Task: estimate the PET-OMat-S (machine-learned potential) result for B2 AlCo ((001)-plane biaxial strain: -1.6%).
Answer: V/N 11.4 A^3/atom

Q: What does MEAM (force field) give for γ-AlTi?
A: The V/N is 16.5 A^3/atom.

Q: What does optB88-vdW give for NaCl-type LaS ((001)-plane biaxial strain: +1%)?
A: The V/N is 26.1 A^3/atom.
When unstrained LaS (Fm-3m) is measured, the volume is 25.08 Å³/atom (diffraction).

Q: What does PW91 give for Ga2Li3 [R-3m, #166]?
A: The V/N is 15.3 A^3/atom.
In experiments on Ga2Li3 (R-3m), the volume is 15.30 Å³/atom (diffraction).

Task: estimate the PET-OMAD-S (machine-learned potential) result for Ru2TiLu [Fm-3m, #225].
Answer: V/N 15.8 A^3/atom

Task: estimate the GFN1-xTB (tight binding) result for cubic GaAs ((001)-plane biaxial strain: +3%).
Answer: V/N 24.8 A^3/atom
Experimentally, unstrained GaAs (F-43m) has a volume of 22.59 Å³/atom (diffraction).

Task: estimate the r²SCAN result for SnCaN2 [R-3m, #166].
Answer: V/N 19.4 A^3/atom

Task: estimate the PBE result for Al2ScN3 [P3m1, #156] ([0001] axis strained uniaxially by +2%).
Answer: V/N 12.1 A^3/atom

Q: What does PBEsol give for zinc-blende AlAs [F-43m, #216] (under 0.5 GPa pressure)?
A: The V/N is 22.8 A^3/atom.
As measured, AlAs (F-43m) at ambient pressure has a volume of 22.67 Å³/atom (diffraction).

Task: estimate the PBEsol result for ZnCdTe2 [P3m1, #156].
Answer: V/N 31.0 A^3/atom

Task: estimate the CHGNet 0.3.0 (machine-learned potential) result for ZnO [F-43m, #216] (under 6 GPa pressure).
Answer: V/N 11.9 A^3/atom
Experiment gives ZnO (P63mc) at ambient pressure a volume of 11.90 Å³/atom (293 K, diffraction).

Task: estimate the PBEsol result for ZnNaSb [P4/nmm, #129].
Answer: V/N 23.8 A^3/atom
When it is measured, the volume is 24.61 Å³/atom (diffraction).

Task: estimate the PET-OMat-S (machine-learned potential) result for rock-salt BaSe ([111] axis strained uniaxially by -2%).
Answer: V/N 37.1 A^3/atom
Experimentally, unstrained BaSe (Fm-3m) has a volume of 35.94 Å³/atom (diffraction).

Task: estimate the revPBE+D3(BJ) result for cubic CdS [F-43m, #216] ((111)-plane biaxial strain: +1%).
Answer: V/N 24.9 A^3/atom
In the lab, unstrained CdS (F-43m) shows a volume of 24.81 Å³/atom (diffraction).

Task: estimate the PBE result for CsCl-type RuSc.
Answer: V/N 16.6 A^3/atom
Experiment gives RuSc (Pm-3m) a volume of 16.43 Å³/atom (diffraction).

Task: estimate the PET-OMAD-S (machine-learned potential) result for Heusler AlPd2Sc.
Answer: V/N 15.7 A^3/atom

Q: What does MACE-MPA-0 (machine-learned potential) give for half-Heusler HfPtGe [F-43m] (+1% biaxial strain in the (110) plane)?
A: The V/N is 19.8 A^3/atom.

Q: What does PBEsol give for BeMoO4 [F-43m]?
A: The V/N is 19.7 A^3/atom.

Q: What does PBEsol give for cubic Rb2Te?
A: The V/N is 50.1 A^3/atom.

Q: What does AM05 give for fcc Pb (under 4 GPa pressure)?
A: The V/N is 28.7 A^3/atom.
In experiments on Pb (Fm-3m) at ambient pressure, the volume is 30.33 Å³/atom (diffraction).

Q: What does r²SCAN give for LiH [Fm-3m]?
A: The V/N is 8.2 A^3/atom.
Measurements on it find a volume of 8.16 Å³/atom (diffraction).

Task: estimate the r²SCAN result for Cs2AgBiCl6 double perovskite [Fm-3m].
Answer: V/N 31.5 A^3/atom
Experiment gives it a volume of 31.43 Å³/atom (293 K, diffraction).

Task: estimate the AM05 result for AlScN2 [R-3m, #166] ((0001)-plane biaxial strain: -1.6%).
Answer: V/N 9.5 A^3/atom

Q: What does PBE+D3(BJ) give for GaAlN2 [R3m]?
A: The V/N is 11.1 A^3/atom.

Q: What does vdW-DF-cx give for zinc-blende InP [F-43m]?
A: The V/N is 26.1 A^3/atom.
As measured, it has a volume of 25.27 Å³/atom (diffraction).

Q: What does r²SCAN give for RuAgCu2 [P3m1]?
A: The V/N is 13.6 A^3/atom.

Task: estimate the PET-OMAD-S (machine-learned potential) result for Sr2Si [Pnma, #62].
Answer: V/N 31.9 A^3/atom
In the lab, it shows a volume of 33.35 Å³/atom (diffraction).

Q: What does LDA give for PdAsSe [P2_13, #198]?
A: The V/N is 18.3 A^3/atom.
In the lab, it shows a volume of 18.87 Å³/atom (diffraction).

Q: What does PET-OMAD-S (machine-learned potential) give for LiNO3 [R-3c, #167] ((0001)-plane biaxial strain: +2.4%)?
A: The V/N is 9.8 A^3/atom.

Q: What does PBEsol give for B2 CsCl (under 4.5 GPa pressure)?
A: The V/N is 28.8 A^3/atom.
Experiment gives CsCl (Pm-3m) at ambient pressure a volume of 35.04 Å³/atom (diffraction).

Task: estimate the PBEsol result for W3Mo [Fm-3m, #225].
Answer: V/N 15.6 A^3/atom

Q: What does rigid-ion Morse (force field) give for rutile SnO2 [P4_2/mnm, #136] (relaxed from the rutile structure)?
A: The V/N is 12.0 A^3/atom.
In the lab, it shows a volume of 11.92 Å³/atom (diffraction).